Simulation summary

Compound  Symmetry  System  Method  Computed E_gap [eV]  experiment
zincblende cadmium sulphide  -  -  DFT-PBEsol  0.97  band gap 2.4 eV (zincblende, 300 K, direct)
Nb2O5  P2/m  -1% uniaxial strain along [010]  HSE06@PBE  3.64  unstrained Nb2O5 (monoclinic, P2/m): band gap 3.1 eV (powder, diffuse reflectance spectroscopy)
Pb3TiF10  #47  -  DFT-PBE  1.98  -
Ba2ZrSnO6  P4/mmm  -  revTPSS  2.12  BaZr0.5Sn0.5O3 (alloy, Pm-3m): band gap 4.2 eV (UV-vis diffuse reflectance at room temperature)